Calculated properties

r2SCAN+D3(BJ) run on C20H10N4O2 (No. 2), at 3 GPa finished: volume = 8.7 Å³/atom; vs lab value: C20H10N4O2 (P-1) at ambient pressure: volume = 10.30 Å³/atom (296 K, diffraction)
DFT (r2SCAN) run on N-niobia finished: volume = 14.1 Å³/atom; vs lab value: Nb2O5 (C2/c): volume = 11.91 Å³/atom (diffraction)
SevenNet-0 (machine-learned potential) run on Y2Cu2Al (Cmmm) finished: volume = 20.3 Å³/atom
DFT (PBEsol) run on intermetallic Ni2AuCuSn4 (No. 164) finished: volume = 18.3 Å³/atom